Calculated properties

Compound, Space group, Case, Functional, Remark, Result, measured
HfSiO4, I-4m2, -, DFT (r2SCAN), -, heat of formation -3.1 eV atom⁻¹, "HfSiO4 (hafnon (zircon structure), I41/amd): formation enthalpy = -2050.6 kJ/mol (298 K, drop solution calorimetry)"
LuRhAu2, P4/mmm, -, BEEF-vdW, -, elastic modulus C33 173.8 GPa; elastic modulus C44 73.49 GPa; Voigt-Reuss-Hill Poisson ratio ν_VRH 0.322; longitudinal sound speed in the polycrystalline material 3.552 km/s; transverse acoustic velocity vT in polycrystalline form 1.819 km/s; Debye temperature ΘD from the average sound velocity 229.8 K, -
Mg6GeO8, Fm-3m, -, DD-RSH-CAM+SOC, -, calculated minimum direct energy gap 8.406 eV, -
rhombohedral LaFeO3, R-3c, uniaxially strained by -1% along [0001], PBEsol+DMFT, -, largest paramagnetic-state d-shell local moment at long times 4.635 μ_B; maximum short-time (τ = 0) d-shell moment 4.667 μ_B, -
Ca3SiO5, P-43m, -, DFT (r2SCAN), -, V/N 14 Å3/atom, Ca3SiO5 (Cm): volume = 13.36 Å³/atom (diffraction)
BaCu2GeS4, P3_121, "biaxial ε∥ = -0.8%, (0001) plane", DFT (PBEsol), doubtful, εs 12, -
rhombohedral BaBiO3, -, "+1.6% strain along the [0001] axis, no transverse cell relaxation", DFT (r2SCAN), -, "strain energy per atom 2.236 meV/atom; σ (uniaxial, tension positive) 2.670 GPa", -
K2CaSn2S4, C2/m, -, DFT (r2SCAN), -, hole effective mass (harmonic mean over directions) 0.815 m_0; Voigt–Reuss–Hill shear modulus 11.23 GPa; Hill Young's modulus EH 28.12 GPa; Voigt-Reuss-Hill Poisson ratio ν_VRH 0.252; longitudinal sound speed in the polycrystalline material 3.424 km/s, -
L12 PtNi3, Pm-3m, -1% biaxial strain in the (110) plane, MEAM (force field), without LO-TO splitting, highest-frequency Γ mode without LO–TO splitting 286 cm⁻¹, -
Ca4GaSn, P4/mmm, -, DFT (PBEsol), without LO-TO splitting, highest-frequency Γ mode without LO–TO splitting 183 cm⁻¹, -
ScVN2, R-3m, in the unit cell of ScTiN2, DFT (PBEsol), -, frequency of the lowest Γ-point optical mode (negative values denote imaginary frequencies) 177.6 cm⁻¹, -
YScPdPt, Amm2, -, DFT (PBEsol), -, V/N 20 Å3/atom, -
CaPbCdO2I2, Cm, -, MS-B86bl, -, heat of formation -1.3 eV atom⁻¹, -
Ni2Ga2Ge, P-3m1, -, DFT-LDA, doubtful: it includes the strain energy of another functional's geometry, heat of formation -0.4 eV atom⁻¹, -
Sb2Al3As5, I-4m2, at 3 GPa, DFT-LDA, -, frequency of the lowest Γ-point optical mode (negative values denote imaginary frequencies) -31.77 cm⁻¹, -
Zr3PbO8, I-42m, -, AK13, doubtful, hole effective mass (harmonic mean over directions) 3.966 m_0, -
Zn2Sb2O7, C2/c, -, r2SCAN+D3(BJ), -, average electronic part of the relative permittivity 3.607; direction-averaged n(0) 1.899, -
Rb2PtTe2, Immm, -, DFT (PBEsol), -, frequency of the lowest Γ-point optical mode (negative values denote imaginary frequencies) 42.26 cm⁻¹; average electronic part of the relative permittivity 7.001; direction-averaged n(0) 2.646, -
Mo3Sn, P4/mmm, -, DFT (PBEsol), -, heat of formation 0.3 eV atom⁻¹, -
Sc2AgGa, Fm-3m, -, hybrid DFT (HSE06), without LO-TO splitting, highest-frequency Γ mode without LO–TO splitting 215 cm⁻¹, -
AuZn2Al6, P-62m, -, HISS, -, V/N 17 Å3/atom, -
Mg3Pt2Au, P4/mmm, +1.5% biaxial strain in the (110) plane, DFT (r2SCAN), -, frequency of the lowest Γ-point optical mode (negative values denote imaginary frequencies) 54.11 cm⁻¹, -
Sc2AuCuGe2, P3m1, -, DFT (PBEsol), -, density of states N(E) averaged over approximately EF ± 0.2 eV 0.234 states/eV per atom; Voigt–Reuss–Hill shear modulus 62.35 GPa; Hill Young's modulus EH 158.3 GPa; elastic modulus C11 211.6 GPa; elastic modulus C12 106.3 GPa; elastic modulus C13 59.26 GPa, -
CaCo3SnGe, P-6m2, in the unit cell of CaRh3SnGe, mBEEF, -, density of states N(E) averaged over approximately EF ± 0.2 eV 0.614 states/eV per atom; largest local magnetic moment (spin contribution) 1.596 μ_B, -
TiPtTe4, P-3m1, -, r2SCAN+D3(BJ), without LO-TO splitting, highest-frequency Γ mode without LO–TO splitting 267 cm⁻¹, -
PtCu2In, P4/mmm, -, hybrid DFT (HSE06), -, calculated band-gap energy 0.0 eV, -
Cd4SSeTe2, R3m, "+1% biaxial strain in (0001), no Poisson relaxation", hybrid DFT (HSE06), -, mean nearest-neighbor separation 2.693 angstrom; smallest first-neighbour distance of selenium 2.665 angstrom; distance from Se to its farthest first-shell neighbor 2.716 angstrom, -
BaZnAgSnGe, Imm2, -, DFT (r2SCAN), -, frequency of the lowest Γ-point optical mode (negative values denote imaginary frequencies) 25.33 cm⁻¹, -
Sr2Mg2Zn2Si3Ge, C2, in the unit cell of Sr2Mg2Au2Si3Ge, DFT (r2SCAN), -, density of states N(E) averaged over approximately EF ± 0.2 eV 0.235 states/eV per atom, -
TiMo2Se6, P3m1, -0.5% biaxial strain in the (0001) plane, DFT-LDA, -, V/N 20 Å3/atom, -
Cd4Mg2Se3STe2, C2, -, SevenNet-l3i5 (machine-learned potential), without LO-TO splitting, highest-frequency Γ mode without LO–TO splitting 293 cm⁻¹, -
WPd2, I4/mmm, -, optB88-vdW, doubtful: it includes the strain energy of another functional's geometry, heat of formation 0.1 eV atom⁻¹, -